Computed values

At the GW (G0W0 from LDA) level, gamma-indium sulfide (-2% biaxial strain in the (0001) plane) shows a calculated energy gap of 1.31 eV. In experiments on In2S3 (γ, P-3m1), the optical gap is 1.44 eV (300 K, Sb-doped, absorption). According to HSE06@PBE, Mo1 Se4 W1 in Pmma (+2% biaxial strain in the (100) plane) has a calculated energy gap of 1.14 eV. Measurements on Mo0.5W0.5Se2 (monolayer, P63/mmc) find an optical gap of 1.57 eV (monolayer, 300 K, photoluminescence). According to LDA, La4Al3FeO12 in Im-3m (+2.4% biaxial strain in the (001) plane, other dimensions held) has a calculated energy gap of 0.89 eV. According to PBE, Cd1 Mg6 S7 in R$\bar{3}$m (on the lattice of Mg6ZnS7) has a calculated energy gap of 1.98 eV. At the HSE06@PBE level, ZrC in P63mc shows a calculated energy gap of 1.23 eV. According to r2SCAN+rVV10, Fe1 Ni1 O2 in P4/mmm (-2.25% biaxial strain in the (001) plane) has a calculated energy gap of 0.00 eV. At the HSE06 level, a nanosheet of S4 Sn1 Zr1 (on the lattice of TiSnS4) (remark: doubtful: the step to a band edge, which was taken from another method's bands, may not hold here) shows a calculated energy gap of 0.88 eV. According to PBE0@PBE, β-silicon nitride has a calculated energy gap of 6.42 eV. As measured, Si3N4 (amorphous) has a band gap of 5.0 eV (stoichiometric).